Computed values

Formula & Space group & Case & Theory & Result & observed \\
\hline
Li2 Pt1 Y3 & #164 & keeping the Y$_{3}$PtZn$_{2}$ lattice & vdW-DF & calculated band gap 0.00 eV & - \\
Se5 Sr1 Y4 & #166 & - & r2SCAN & formation energy -2.09 eV/atom & - \\
Hf7Ni6 & R-3m & - & HSE06 & density of states within about 0.4 eV of the Fermi level 0.711 states/eV per atom & - \\
Cu1 Ga1 V2 & #40 & - & MACE-MPA-0 (machine-learned potential) & shear modulus (Hill average) 36.36 GPa; Young's modulus (Hill average) 99.03 GPa; Poisson's ratio (Hill average) 0.362; longitudinal speed of sound in a polycrystal 4.798 km/s; transverse speed of sound in a polycrystal 2.232 km/s; elastic Debye temperature 315.2 K & - \\
K1 O2 Sc1 & #194 & under 10 GPa & PET-OMat-S (machine-learned potential) & bulk modulus 139 GPa & - \\
UPd2Si2 & I4/mmm & +2.4% biaxial strain in the (001) plane & LDA & volume 16.4 Å³/atom & unstrained UPd2Si2 (I4/mmm): volume = 17.67 Å³/atom (diffraction) \\
Ce1 Co1 Ir1 Si2 & #5 & - & PBEsol & net magnetic moment 0.08 μB/atom & - \\
TiIrNi2Ge2 & P4mm & - & PET-OMat-S (machine-learned potential) & lowest optical phonon at the zone centre (negative if imaginary) 73.50 cm⁻¹ & - \\